First-principles data

Within DFT-PBEsol, SnSiO4 (space group #14) (under 4 GPa) is found to have an atomic volume of 9.7 Å³ per atom.
Within CHGNet 0.3.0 (machine-learned potential), CdZnW2O8 (space group #3) ([001] axis strained uniaxially by -0.8%) is found to have an atomic volume of 12.4 Å³ per atom.
NaCuO (space group I4/mmm) was studied in PBEsol+U, where its atomic volume equals 14.9 Å³ per atom. Experiment gives NaCuO (I4/mmm) a volume of 15.27 Å³/atom (diffraction).
TbCuIn (space group #189) was studied in DFT-PBEsol, where its atomic volume equals 20.4 Å³ per atom.
Within DFT-PBE, PbRuO3 (space group #221) (under 5 GPa) is found to have an atomic volume of 12.3 Å³ per atom.
Within DFT-PBEsol, Sr2HfTiO6 (space group #38) ([010] axis strained uniaxially by -1.5%) is found to have an atomic volume of 12.8 Å³ per atom.
Sc2GaAl3N6 (space group #8) ([100] axis strained uniaxially by -1%) was studied in DFT-PBEsol, where its atomic volume equals 9.5 Å³ per atom.
zincblende gallium phosphide was studied in DFT (LDA), where its atomic volume equals 19.5 Å³ per atom. As measured, it has a volume of 20.24 Å³/atom (diffraction).